DFT results

LaMn2Ge2 in I4/mmm, neutral Ge vacancy, 25-atom cell by PW91 -> density of states N(E) averaged over approximately EF ± 0.4 eV 0.871 states/eV per atom, spin polarization around the Fermi energy -25.86 %, cell spin magnetic moment 22.58 μ_B, maximum local spin moment 2.722 μ_B
MgCd4Se3Te2 in R3m, (11-20) surface, 4.4 Å film by LAK -> electron affinity χ 3.38 eV
MnP-type nickel monosilicide in Pnma, #62, (001) face, t_film = 11.3 Å by RPBE (remark: doubtful: it includes the strain energy of another functional's geometry) -> surface energy γ 1.91 J/m^2
ScGaGeSiO7 in P1 by PBEsol -> heat of formation -2.50 eV per atom
Ga2NAs in R3m, #160, (11-20) face, t_film = 7.3 Å by PBE -> nearest-neighbor distance averaged over all atoms 2.066 Å, film thickness measured between the outermost atomic centers 6.691 Å, smallest interatomic separation 1.904 Å
PdCd3 in Pm-3m, (111) surface, 7.2 Å film by vdW-DF-cx -> workfunction 4.22 eV
HfTaSi2 in P4/mmm by PBEsol -> density of states N(E) averaged over approximately EF ± 0.4 eV 0.507 states/eV per atom
Ga7AlAs8 in Pm, #6, neutral arsenic-on-gallium antisite (As_Ga) (site 5 of 5), periodic cell with 32 atoms by HSE06@PBE -> calculated widest gap in the density of states around EF 0.611 eV, calculated energy gap between occupied and unoccupied states 0.611 eV
Mg2ZnO3 in P21/m, #11, (100) face, t_film = 5.1 Å by PBEsol+D3(BJ) -> electron affinity χ 5.62 eV
Cd5Se2Te3 in Cm, neutral Cd-on-Te antisite (site 3 of 3), 30-atom cell, from the pure elements by LDA (remark: doubtful: it includes the strain energy of another functional's geometry) -> ΔEf 2.99 eV
PtTe in R-3m, #166, antimony-for-tellurium substitution (Sb_Te), (0001)-oriented, in-plane biaxial strain of +1%, 1 of 14 sites doped by PET-OMat-S (machine-learned potential) -> ΔE_sub 0.24 eV
ThPtPb in P-62m, #189 by SevenNet-0 (machine-learned potential) (remark: doubtful: it relaxed to a cell whose proportions differ from the given one's by over 8%) -> volume 24.6 Å^3/atom
GeSiCSn in P3m1, (11-20) surface, 3.7 Å film by RPBE -> calculated energy gap 0.79 eV
Ga2AlAs3 in P1, #1, neutral arsenic-on-aluminum antisite (As_Al) (site 2 of 2), 24-site supercell, all Δμ = 0 relative to the elemental phases by TPSS (remark: doubtful: it includes the strain energy of another functional's geometry) -> ΔEf 2.20 eV
wurtzite cadmium(II) telluride in P63mc, #186 by PBEsol -> volume 33.9 Å^3/atom [experiment: CdTe (F-43m): volume 34.01 Å³/atom (diffraction)]
wurtzite cadmium monosulfide in P63mc, #186, (11-20) face, t_film = 8.4 Å by Stillinger-Weber (force field) -> surface energy γ 0.92 J/m^2